{"compound": "A-lanthana", "system": "(0001) slab, 12.4 Å slab", "method": "MACE-MPA-0 (machine-learned potential)", "surface energy γ [J m⁻²]": 0.66}
{"compound": "ordered Hf₀.₆Zr₀.₄C", "space_group": "R3̄m", "system": "N-for-C substitution (next to 6 Zr), dopant: N, 20%", "method": "PBE", "D(E) averaged from about 0.4 eV below to about 0.4 eV above EF [states/eV per atom]": 0.162}
{"compound": "CoNi₂", "system": "thin film exposing the (0001) face, approximately 12 Å thick, {111} in cubic notation, with platinum replacing the outermost nickel", "method": "r2SCAN", "theoretical energy band gap [eV]": 0.00}
{"compound": "ordered Zr₀.₅Ti₀.₅Si", "space_group": "Pmn2₁", "method": "PBE", "remark": "without LO-TO splitting", "maximum zone-center phonon frequency (no LO-TO splitting) [cm-1]": 419}
{"compound": "PtGa₄", "space_group": "Ccce", "system": "(110) slab, 5.0 Å slab", "method": "r2SCAN", "remark": "doubtful: it includes the strain energy of another functional's geometry", "surface energy γ [J m⁻²]": 0.67}
{"compound": "InAl2PAs2", "space_group": "Imm2", "system": "neutral Al-on-As antisite (next to 4 Al), 30-atom cell", "method": "PBE", "mean outward NN displacement Δr around the defect [Å]": 0.090, "displacement d_max of the most displaced host atom [Å]": 0.111}
{"compound": "δ-tungsten mononitride", "method": "LDA", "atomic volume [Å3/atom]": 9.9, "measured": "volume 10.23 Å³/atom (diffraction)"}
{"compound": "Cd₂ZnS₃", "space_group": "C2", "system": "(100) slab, 12.0 Å slab", "method": "PBEsol", "theoretical energy band gap [eV]": 1.68}